Calculated properties

DFT-PBEsol gives monoclinic KTlTeSe₄ [Cm, monoclinic] (biaxial ε_∥ = +0.8%, (001) plane) (remark: doubtful) an average high-frequency dielectric constant of 14.70 and a directionally averaged long-wavelength refractive index of 3.834. DFT-PBEsol predicts that monoclinic PbMgCd₂Zn₂Se₆ [Cm, monoclinic] has an average high-frequency dielectric constant of 7.907 and a directionally averaged long-wavelength refractive index of 2.812. r2SCAN+D3(BJ) predicts that rhombohedral CsNbCl₆ [R3̄m, rhombohedral] has an average high-frequency dielectric constant of 3.270, a directionally averaged long-wavelength refractive index of 1.808 and a signed birefringence (n_ε − n_ω) of -0.030. DFT-r2SCAN predicts that LaTaO4 [Cmc21] has an average high-frequency dielectric constant of 4.692 and a directionally averaged long-wavelength refractive index of 2.166. Experimentally, LaTaO4 (monoclinic P21/c) has an electronic permittivity of 4.63 (ceramic, 300 K, infrared reflectivity fit). DFT-r2SCAN gives orthorhombic SrCaMgP₂ [Cmc2₁, orthorhombic] an average high-frequency dielectric constant of 7.049 and a directionally averaged long-wavelength refractive index of 2.655. r2SCAN+D3(BJ)-ATM gives K2NaRbAg2Bi2 [Pm] (remark: doubtful) an average high-frequency dielectric constant of 8.289 and a directionally averaged long-wavelength refractive index of 2.879. DFT-PBEsol gives SrAgSCl [P4/nmm] (-2.4% uniaxial strain along [001]) (remark: doubtful) an average high-frequency dielectric constant of 5.977 and a directionally averaged long-wavelength refractive index of 2.445. DFT-PBEsol predicts that monoclinic NaY₂AgSe₄ [P2/m, monoclinic] has an average high-frequency dielectric constant of 7.860 and a directionally averaged long-wavelength refractive index of 2.804.